DFT results

| Compound | Symmetry | Case | Theory | Remark | Highest zone-center phonon [cm⁻¹] | observed |
|---|---|---|---|---|---|---|
| calcium dioxide | Cmcm | -1.5% equibiaxial strain in (001) | DFT-PBEsol | without LO-TO splitting | 911 | - |
| Hf₃Ge₃N₈ | R3̄m | - | DFT-r2SCAN | without LO-TO splitting | 864 | - |
| La₄Ti₃O₁₂ | R3̄ | +2.4% equibiaxial strain in (112̄0) | DFT-PBEsol | without LO-TO splitting | 724 | - |
| Mg₂Cd₃S₅ | R3m | under 2 GPa pressure | DFT-PBEsol | without LO-TO splitting | 398 | - |
| ScPO4 | P2/c | - | SevenNet-l3i5+D3(BJ) (machine-learned potential) | without LO-TO splitting | 890 | - |
| BaTa2O6 | C2/m | - | SevenNet-l3i5 (machine-learned potential) | without LO-TO splitting | 825 | - |
| AlBN2 | Pm | +2% uniaxial strain along [100], other dimensions held | rVV10 | without LO-TO splitting | 1385 | - |
| CdRuPdIn | F4̄3m | - | DFT-HSE06 | without LO-TO splitting | 183 | - |
| MgMnPt₄Au₂N₂ | I4/mmm | - | PET-OMat-S (machine-learned potential) | not the ground state; without LO-TO splitting | 573 | - |
| Ag₂PbBr₄ | C2/m | -0.75% equibiaxial strain in (010) | GFN1-xTB (tight binding) | doubtful: it relaxed to a cell whose proportions differ from the given one's by over 8%; without LO-TO splitting | 177 | - |
| gallium monosulfide | R3̄m | [112̄0], [0001] shear strain component = +2.25% | DFT (LDA) | without LO-TO splitting | 368 | GaS (3R rhombohedral R-3m): highest zone-centre phonon = 362 cm⁻¹ (film, Raman) |
| Fr2BaSrF6 | Fm-3m | +1% biaxial strain in the (111) plane | DFT-r2SCAN | without LO-TO splitting | 424 | - |
| AgCuPbSiTe₄ | I4̄ | - | DFT-PBEsol | without LO-TO splitting | 332 | - |
| Pd5Ge2Si3 | P4/mmm | - | PET-OMAD-S (machine-learned potential) | without LO-TO splitting | 312 | - |
| Ca₅B₃O₉F | Cm | uniaxially strained by -0.75% along [010] | DFT-PBEsol | without LO-TO splitting | 1329 | - |
| Cr₄PtGaS₈ | F4̄3m | - | DFT-PBEsol | without LO-TO splitting | 436 | - |
| Nb₈Ga | Fmmm | - | SevenNet-l3i5 (machine-learned potential) | without LO-TO splitting | 221 | - |
| ZrTiSe₄ | P2/m | +3% equibiaxial strain in (100) | r2SCAN+D3(BJ) | without LO-TO splitting | 271 | - |
| CsSrIrH₆ | F4̄3m | at the lattice parameters of CsBaIrH₆ | DFT-r2SCAN | without LO-TO splitting | 1995 | - |
| calcium orthosilicate | Pbam | - | DFT-PBEsol | without LO-TO splitting | 854 | - |
| Al₂TaC₃ | P3̄m1 | ε_biax = +2% in the (101̄0) plane, all other strains zero | DFT-r2SCAN | without LO-TO splitting | 661 | - |
| SrScPt₂Zn | I4̄m2 | - | DFT-PBEsol | without LO-TO splitting | 255 | - |
| CdZn₃Se₂Te₂ | Cm | +3.6% equibiaxial strain in (001) | DFT-PBEsol | without LO-TO splitting | 197 | - |
| Ba₂STe | P4/mmm | - | DFT-r2SCAN | without LO-TO splitting | 134 | - |
| rutile GeO2 | P42/mnm | +4.5% shear strain between [001] and [110] | rigid-ion Morse (force field) | without LO-TO splitting | 978 | unstrained GeO2 (rutile, P42/mnm): highest zone-centre phonon = 870 cm⁻¹ (B2g Raman) |
| tripotassium orthovanadate | I4̄2m | -1% equibiaxial strain in (001) | DFT-r2SCAN | without LO-TO splitting | 831 | - |
| Ruddlesden-Popper distrontium titanate | I4/mmm | +1% equibiaxial strain in (110) | DFT-r2SCAN | without LO-TO splitting | 552 | unstrained Sr2TiO4 (I4/mmm): highest zone-centre phonon = 578 cm⁻¹ (powder, Raman) |
| Ba₂AgP | R3m | - | DFT-r2SCAN | without LO-TO splitting | 200 | - |
| orthorhombic silicon(IV) sulfide | - | uniaxially strained by -3% along [100] | DFT (LDA) | doubtful: it relaxed to a cell whose proportions differ from the given one's by over 8%; without LO-TO splitting | 622 | unstrained SiS2 (bulk chain structure of edge-sharing tetrahedra, Ibam): highest zone-centre phonon = 630 cm⁻¹ (Raman) |
| Ag₃AuTeSe | R3 | +0.8% equibiaxial strain in (0001) | DFT-r2SCAN | without LO-TO splitting | 199 | - |
| Ga₂AlPAs₂ | Cm | - | PET-OMat-S (machine-learned potential) | without LO-TO splitting | 405 | - |
| YbHgSn | P63mc | +2% biaxial strain in the (0001) plane, other dimensions held | DFT-r2SCAN | without LO-TO splitting | 123 | - |